tetragonal ZnIr₄La₂Ge₃ (P4̄m2), Hg on the Zn site (Hg_Zn), on 1 of 4 sublattice sites by HSE06 => density of states within about 0.4 eV of the Fermi level 0.430 states/eV per atom
monoclinic NaO₂Br(010) slab (P2₁/c), 11.3 Å thick layer by HISS => theoretical smallest direct gap 4.521 eV
LaPtAs (P63/mmc), Pb substituting for As, 1 in 12 by PET-OMat-S (machine-learned potential) => substitution energy 1.97 eV
TiNbMo2Al12 (I4/mmm), neutral N interstitial, 32-atom cell, from the pure elements by r2SCAN => formation energy 0.09 eV
triclinic Ge₆SSe₄Te (P1), neutral Se antisite on the Ge site (Se_Ge) (site 6 of 6), 24-atom simulation cell, with respect to the elemental phases by LDA (remark: doubtful: it includes the strain energy of another functional's geometry) => formation energy 1.37 eV
cubic Fe₃MnTe₄ (P4̄3m) by PBEsol+DMFT (remark: not the ground state) => largest lasting moment of a d shell in the paramagnet 2.736 μB, largest instantaneous moment of a d shell 3.126 μB
KBaSb (F-43m) by HSE06 => volume 46.7 Å³/atom
hexagonal BiAg₆Mg (P6̄m2) by r²SCAN+SOC => density of states within about 0.4 eV of the Fermi level 0.319 states/eV per atom
rhombohedral ScYO₃(101̄1) slab (R3̄), 18.2 Å thick layer by r2SCAN => theoretical band gap 3.66 eV [experiment: ScYO3 (phase not stated): band gap 5.8 eV (film, co-sputtered on Ge)]
monoclinic Cu₂Te (C2/m), neutral Cu vacancy defect (Vac_Cu) (9-fold site), 24-atom simulation cell by r²SCAN+D3(BJ) => mean outward shift of the defect site's first shell of neighbours -0.059 Å, largest shift of a host atom 0.178 Å
HfTiS2Se2 (P2/m), sheet, 1 layer by LDA => density of states within about 0.2 eV of the Fermi level 0.146 states/eV per atom
cubic Al₅Se₈(001) slab (F4̄3m), 5.2 Å thick layer by TM => work function 5.76 eV
rhombohedral Ga₄BAs₄Sb(112̄0) slab (R3m), 3.9 Å thick layer by r²SCAN+SOC (remark: doubtful: it includes the strain energy of another functional's geometry) => surface energy 0.38 J/m2
cubic ZnCoIrZr(110) slab (F4̄3m), 8.7 Å thick layer by HISS+SOC => density of states within about 0.2 eV of the Fermi level 0.289 states/eV per atom
cubic BAs by r2SCAN => theoretical band gap 1.38 eV [experiment: band gap 1.82 eV (cubic (zinc blende), single crystal, 300 K, UV-visible absorption)]
monoclinic Hf₃S₂Se₃Te (Cm), freestanding sheet, 1 monolayer by r²SCAN+SOC => electron affinity 4.83 eV